When ZrTi3Te8 (R-3m) is calculated with rVV10, the volume is 29.7 Å³ per atom.

We ran r²SCAN on Rb$_{2}$Pt (Fm-3m) and found that its lowest optical phonon at the zone centre (negative if imaginary) is 68.92 cm⁻¹, its mean lattice thermal conductivity at 300 K is 1.467 W/(m K) and its mean lattice thermal conductivity at 300 K with a single isotope of each element is 1.471 W/(m K).

We ran GGA-PBEsol on AgCl$_{3}$ (R-3m) (remark: without LO-TO splitting) and found that its highest zone-center phonon frequency is 278 cm⁻¹.

We ran MS-PBEl on CoIr$_{3}$Sb$_{4}$Se$_{4}$ (R3) and found that its mean electron effective mass is 0.42 electron masses.

We ran r²SCAN on ScRhGaAl$_{4}$ (P4/mmm) and found that its resistivity from phonons at 300 K (in the basal plane) is 11.64 μΩ cm, its resistivity from phonons at 300 K (along c) is 18.80 μΩ cm, its electron-phonon coupling constant λ is 0.276 and its electrons' mean free path at 300 K is 12.43 nm.

When Sc$_{6}$N$_{3}$SO$_{2}$ (C2/m) is calculated with SCAN (remark: doubtful: it includes the strain energy of another functional's geometry), the energy of mixing from Sc2NO and Sc2NS in the R-3m structure is 78.93 meV/atom.

We ran HSE on PbHgSeTe (P3m1) (on the lattice of CdHgSeTe) (remark: doubtful: a control may not isolate what it is meant to, or may not be quite as described) and found that its calculated smallest direct gap is 0.882 eV.

We ran r²SCAN on AgAuCuTaTe$_{4}$ (P222) and found that its hole mass (harmonic mean over directions) is 0.443 m_e.

When AuO$_{2}$F$_{6}$ (P-1) (pressurized to 3 GPa) is calculated with r2SCAN+D3(BJ), the net magnetic moment is 0.11 μB per atom.

When AlIn3NP3 (Cm) (+2.4% shear strain between [100] and [010]) is calculated with PBE0, the calculated band gap is 1.10 eV.

When FeC$_{2}$N$_{2}$S$_{2}$ (P-1) is calculated with HSE, the calculated band gap is 2.55 eV. Experiment gives FeC2N2S2 (C2/m) a band gap of 3.2 eV (powder, diffuse reflectance).

When ZrAl$_{2}$Ga (I4/mmm) is calculated with GGA-PBEsol, the bulk modulus is 110 GPa.

When Sr$_{2}$CaSnTeSe$_{3}$ (Pm) is calculated with r²SCAN, the volume is 30.6 Å³ per atom.

When HgTe (mercury telluride) (F-43m) (uniaxial strain ε = +2% along [111]) is calculated with rev-vdW-DF2, the energy relative to the unstrained cell is 1.947 meV/atom and the uniaxial stress, positive in tension is 0.862 GPa.

We ran HSE on hexagonal yttrium disilicide (strained +3.6% in shear between [0001] and [1-100]) and found that its calculated band gap is 0.00 eV. In the lab, unstrained YSi2 (phase not stated) shows a band gap of 0 eV (metallic, no gap).

When Cs$_{2}$GeCl$_{2}$Br$_{2}$ (I4/mmm) is calculated with SevenNet-0 (machine-learned potential), the elastic constant C44 is 0.59 GPa, the Poisson's ratio (Hill average) is 0.377, the longitudinal speed of sound in a polycrystal is 2.334 km/s, the transverse speed of sound in a polycrystal is 1.036 km/s and the elastic Debye temperature is 104.8 K.

We ran HSE on K$_{3}$MgCoBiO$_{6}$ (C2) (remark: without LO-TO splitting) and found that its highest zone-center phonon frequency is 561 cm⁻¹.

When HfWSi$_{2}$C$_{4}$ (P3m1) is calculated with AM05, the calculated band gap is 0.00 eV.

When Mg$_{6}$RhAg (I4/mmm) is calculated with HISS+SOC, the volume is 19.3 Å³ per atom.

We ran WC on SrPbS$_{2}$ (P4/mmm) and found that its formation energy is -1.53 eV per atom.

We ran GGA-PBEsol on CsAg₂RhCl₆ (R-3, No. 148) and found that its elastic constant C33 is 19.62 GPa, its elastic constant C44 is 4.10 GPa, its Poisson's ratio (Hill average) is 0.352, its longitudinal speed of sound in a polycrystal is 2.645 km/s, its transverse speed of sound in a polycrystal is 1.264 km/s and its elastic Debye temperature is 137.3 K.

When α-silicon nitride (strained +6.75% in shear between [0001] and [11-20]) is calculated with evGW@r2SCAN, the calculated smallest direct gap is 6.710 eV. As measured, unstrained Si3N4 (P31c) has an optical gap of 5.6 eV (powder, diffuse reflectance edge).

We ran r²SCAN on Y$_{5}$AlN$_{6}$ (Cmmm) and found that its lowest optical phonon at the zone centre (negative if imaginary) is -319.7 cm⁻¹.

We ran HSE on Cr3Si-type V$_{3}$Ge and found that its density of states within about 0.4 eV of the Fermi level is 0.899 states/eV per atom and its highest zone-centre vibration of the computed cell is 326.3 cm⁻¹.